Computed values

- SrCaBr2 in R-3m, under uniaxial strain of -3% in the [1-100] direction: GGA-PBEsol V/N 37 Å³ per atom
- SrCaCd4Se6 in C2: r²SCAN (remark: doubtful) reciprocal of the direction-averaged inverse hole effective mass 0.493 m0
- TeS2 in R-3m, -3% biaxial strain in the (0001) plane: DFT-LDA V/N 23 Å³ per atom
- PtGe2 in Fm-3m, on the lattice of PtSn2: r2SCAN+rVV10 (remark: doubtful) avg. Fermi velocity vF 7.787 10⁵ m/s
- La2CoNiSe6 in R-3: PET-OMat-S (machine-learned potential) enthalpy of formation -1.0 eV atom⁻¹
- FrRbAg2Se2 in C2/m: HSE calculated bandgap energy 1.0 eV
- Cu2InGaTe4 in I-42m, ε_biax = +1.5% in the (001) plane, all other strains zero: N12 (remark: without LO-TO splitting) highest phonon wavenumber at q = 0 (without LO–TO splitting) 202 cm⁻¹
- t-lanthanum vanadate: PET-OMat-S (machine-learned potential) V/N 16 Å³ per atom; vs measured: LaVO4 (P21/c): volume 13.90 Å³/atom (293 K, diffraction)
- MgScHf in P4/nmm: MACE-MPA-0 (machine-learned potential) enthalpy of formation 0.0 eV atom⁻¹
- TaNiCuZn in F-43m: r2SCAN-L V/N 13 Å³ per atom
- magnesium boron nitride (Mg3BN3) in P4/mmm: r²SCAN electron effective mass 0.30 m0
- 1T-platinum disulfide in P-3m1: HSE06+D3(BJ) (remark: doubtful: it relaxed to a cell whose proportions differ from the given one's by over 8%) calculated min. direct gap 1.412 eV